DFT results

SrMgCoGa$_{2}$ in P4/mmm, FM spin arrangement by mBEEF => magnetic moment per atom 0.21 μ_B/atom
FeNiSn in F-43m by MS-PBEl => magnetic moment per atom 1.22 μ_B/atom
Fe$_{7}$Pt in I4/mmm by PBEsol+SOC => magnetic moment per atom 2.29 μ_B/atom
ScInGaCrO6 in R3 by PBE0 => magnetic moment per atom 0.30 μ_B/atom
CaMnCl4 in P2/m by PBEsol => magnetic moment per atom 0.83 μ_B/atom
TmBi$_{2}$O$_{4}$Cl in P4/mmm by r2SCAN => magnetic moment per atom 0.25 μ_B/atom
Fe$_{3}$Co$_{4}$Ga in P4/mmm by r2SCAN => magnetic moment per atom 1.87 μ_B/atom
Mn$_{2}$PdNiSb$_{2}$ in R3m, +2% equibiaxial strain in (0001), other strain components zero by r2SCAN => magnetic moment per atom 1.38 μ_B/atom
V$_{2}$IrNi$_{2}$Si$_{4}$ in P3m1, uniaxial [0001] strain of +2% by r2SCAN => magnetic moment per atom 0.21 μ_B/atom
TiV$_{4}$Cr in F-43m, cell parameters taken from TiV$_{4}$W by r2SCAN (remark: doubtful) => magnetic moment per atom 0.13 μ_B/atom
β-USi$_{2}$ by r2SCAN (remark: doubtful: the cell isn't fully relaxed) => magnetic moment per atom 0.75 μ_B/atom
CsNiO2 in Cmcm, spins alternating (001) planes by PBEsol => magnetic moment per atom 0.00 μ_B/atom
Heusler MnCo$_{2}$Si, ε$_{biax}$ = +2.4% in the (001) plane by TM => magnetic moment per atom 1.25 μ_B/atom; vs expt.: unstrained MnCo2Si (L2_1 Heusler, Fm-3m): saturation moment per atom 1.25 μB
Mn3AlTe6 in Pm, at 4.5 GPa by LDA => magnetic moment per atom 0.84 μ_B/atom
TaMnPt$_{6}$ in P4/mmm by rVV10 => magnetic moment per atom 0.60 μ_B/atom
CuAl2-type FeGe$_{2}$, shear strain of +4.5% between the [110] and [001] directions by r2SCAN => magnetic moment per atom 0.56 μ_B/atom
Co$_{7}$Ni$_{5}$ in Pmm2 by HSE06 => magnetic moment per atom 1.47 μ_B/atom
MnPt$_{2}$Ga in Fm-3m by LDA+SOC => magnetic moment per atom 1.01 μ_B/atom
U3O8 in P-62m by PBEsol+SOC => magnetic moment per atom 0.13 μ_B/atom
CoRhF$_{6}$ in R-3 by r2SCAN => magnetic moment per atom 0.50 μ_B/atom
Cr$_{5}$Al$_{2}$CN$_{2}$ in R-3m, cell parameters taken from Ti$_{5}$Al$_{2}$CN$_{2}$ by r2SCAN => magnetic moment per atom 1.25 μ_B/atom
Fe$_{3}$Al$_{2}$Si in P-3m1 by LDA => magnetic moment per atom 0.00 μ_B/atom
RhCuF$_{6}$ in C2/m, ordered C2/m structure with 100% unlike-atom pairs by rVV10 => magnetic moment per atom 0.25 μ_B/atom
CeZnIn in P6$_{3}$/mmc by HSE06 => magnetic moment per atom 0.49 μ_B/atom
CoCu$_{4}$In$_{3}$ in P3m1 by PBEsol => magnetic moment per atom 0.22 μ_B/atom
MnCo$_{2}$Al in P4$_{2}$/mmc by r2SCAN => magnetic moment per atom 1.07 μ_B/atom; vs expt.: MnCo2Al (Fm-3m): net moment 1 μB/atom (at 4.2 K, by magnetometry, on a polycrystal)
SrCo$_{2}$O$_{3}$ in Cmmm, shear strain of +2.25% between the [001] and [010] directions by PBEsol (remark: doubtful) => magnetic moment per atom 0.45 μ_B/atom
YFe$_{2}$O$_{6}$ in P-31m by WC => magnetic moment per atom 0.56 μ_B/atom
ZrCo$_{5}$ in F-43m, uniaxial [111] strain of -2.4% by PBEsol => magnetic moment per atom 1.07 μ_B/atom
IrNiCoCu in P3m1 by revTPSS => magnetic moment per atom 0.74 μ_B/atom
LiLa$_{2}$RuO$_{6}$ in P2$_{1}$/c, uniaxial [100] strain of -2% by HSE06 => magnetic moment per atom 0.30 μ_B/atom
Ca2MnI6 in P-31m, at 1 GPa by DSH => magnetic moment per atom 0.56 μ_B/atom